Simulation summary

With DFT (r2SCAN), we obtain for CsCl-type GdAl in Pm-3m a volume of 24.0 A^3/atom. Calculations on VFe in Fd-3m with DFT (r2SCAN) yield a bulk modulus of 140 GPa. As measured, VFe (Pm-3m) has a bulk modulus of 176 GPa (ultrasonic pulse-echo). Calculations on natisite-type Li2TiGeO5 with r²SCAN+U yield a bulk modulus of 103 GPa. With DFT (r2SCAN), we obtain for a (111)-oriented Ta5B6 surface in Cmmm a surface energy of 3.04 J/m2. With DFT (r2SCAN), we obtain for the (10-10) surface of LaPt2B in P6222 a surface energy of 1.39 J/m2. With DFT (r2SCAN), we obtain for a (210)-oriented V3Zn surface in Pm-3n a work function φ of 4.22 eV. With HSEsol, we obtain for ordered GeTe0.5Se0.5 in Pm a calculated minimum direct band gap of 0.57 eV, a calculated Eg^SOC of 0.40 eV, a density of 5.75 g/cm³ and an E_compound − E_competing phases of 57 meV per atom. Calculations on Hf3Co8Ga in R3m with DFT (r2SCAN) yield a density of 11.25 g/cm³, an E_compound − E_competing phases of 58 meV per atom, a crystal binding energy relative to isolated atoms of 5.23 eV atom⁻¹ and a density of states at the Fermi level of 0.87 per eV per atom.